DFT results

CaAlGaSe$_4$ (I$\bar{4}$); DFT-r2SCAN; hole effective mass (harmonic mean over directions): 0.863 m_0
PbZnSSe (R3m); PET-OMAD-S (machine-learned potential); elastic tensor component C$_{11}$: 68.00 GPa; elastic tensor component C$_{12}$: 31.17 GPa; elastic tensor component C$_{13}$: 17.23 GPa; elastic tensor component C$_{33}$: 48.51 GPa; elastic tensor component C$_{44}$: -14.88 GPa
LiVTe2 (R-3m); DFT-PBEsol; crystal density: 5.761 g/cm³; avg. NN distance r$_{NN}$: 2.787 Å; unit-cell edge length a: 3.911 Å; unit cell dimension c: 20.44 Å; average V-site bond length (6 nearest neighbors): 2.743 Å
Ru$_2$IrNiSi$_8$ (R3m); DFT-r2SCAN; formation energy per atom: -0.36 eV/atom
tsumoite (bismuth monotelluride); GFN1-xTB (tight binding); average volume per atom: 30.9 Å³ per atom; vs measured: volume = 33.89 Å³/atom (diffraction)
Ta$_3$AlC$_2$ MAX phase; DFT-PBE; average volume per atom: 13.4 Å³ per atom; vs measured: volume = 13.18 Å³/atom (293 K, diffraction)
ZrTiO$_4$ (zirconium titanate) (P$\bar{4}$m2); DFT-PBE; average volume per atom: 10.8 Å³ per atom
rhombohedral HgGeO3 (R32, rhombohedral); DFT-PBEsol; unit-cell edge length a: 5.503 Å; unit cell dimension c: 13.45 Å; crystal density: 9.070 g/cm³; avg. NN distance r$_{NN}$: 1.993 Å; minimum first-shell distance around Hg: 2.195 Å; longest Hg bond length in the first coordination shell: 2.195 Å
CoPdNi2Si8 (Cm), +1.6% biaxial strain in the (001) plane, other dimensions held; DFT-r2SCAN; near-Fermi-level density of states (DOS, window half-width ≈ 0.4 eV): 0.205 states/eV per atom; E(ε) − E(0): 7.292 meV per atom; mean in-plane stress σ$_∥$ (positive = tensile): 5.376 GPa
CdInAlO$_4$ (Imma), +4.5% biaxial strain in the (001) plane, other dimensions held; DFT (LDA); hole effective mass (harmonic mean over directions): 2.104 m_0
GaAlNAs (Pmm2), +2.25% biaxial strain in the (001) plane, other dimensions held; DFT-PBE; near-Fermi-level density of states (DOS, window half-width ≈ 0.2 eV): 0.148 states/eV per atom; E(ε) − E(0): 10.59 meV per atom; mean in-plane stress σ$_∥$ (positive = tensile): 4.471 GPa
TaIrO$_4$ (Cmmm); DFT-PBE; average volume per atom: 11.5 Å³ per atom